First-principles data

Pb2Cd3STe4 (space group R3m)
functional: DFT-PBEsol
volume per atom: 36.5 Å^3/atom

Ti3WAl2 (space group P4/mmm)
functional: DFT-PBEsol
volume per atom: 15.8 Å^3/atom

Sc2Rh2TeS (space group P-4m2)
functional: r²SCAN+D3(BJ)-ATM
volume per atom: 18.8 Å^3/atom

Cu3As (space group Pm-3m)
functional: HSEsol
volume per atom: 23.3 Å^3/atom
experimental value: Cu3As (P-3c1): volume 13.48 Å³/atom (diffraction)